DFT results

At the r²SCAN + spin-orbit coupling level, spinel HgCr2Se4 shows a spin magnetization of 0.44 T. Experiment gives it a net moment of 0.857 μB/atom (give or take 0.1, at 2 K, by magnetometry, on a single crystal).
According to r²SCAN + spin-orbit coupling, Ni4CoFeS8 (nickel cobalt iron sulfide) (F-43m, No. 216) has a spin magnetization of 0.13 T.
At the r²SCAN + spin-orbit coupling level, intermetallic VMn2Ru (F-43m, No. 216) shows a spin magnetization of 0.46 T.
According to r²SCAN + spin-orbit coupling, LiTiI4 (P2/m) has a spin magnetization of 0.06 T.
According to r²SCAN + spin-orbit coupling, Hf4Mn7Ge6 (hafnium manganese germanide) (Im-3m, No. 229) has a spin magnetization of 0.58 T.
At the r²SCAN + spin-orbit coupling level, intermetallic ZrFe4In (F-43m, No. 216) shows a spin magnetization of 1.16 T.
At the r²SCAN + spin-orbit coupling level, FeNi12Ge3 (iron nickel germanide) (P4/mmm, No. 123) shows a spin magnetization of 0.43 T.
According to r²SCAN + spin-orbit coupling, intermetallic NbFe4Ru (F-43m, No. 216) has a spin magnetization of 1.64 T.
At the r²SCAN + spin-orbit coupling level, intermetallic Fe9Rh7 (Pm-3m, No. 221) shows a spin magnetization of 2.01 T.
According to r²SCAN + spin-orbit coupling, intermetallic Sc12Fe6Zn (Im-3, No. 204) has a spin magnetization of 0.27 T.
According to r²SCAN + spin-orbit coupling, AgCr2O6 (silver chromium oxide) (P-1, No. 2) has a spin magnetization of 0.09 T.
At the r²SCAN + spin-orbit coupling level, MgCdCr4Se8 (F-43m) shows a spin magnetization of 0.45 T.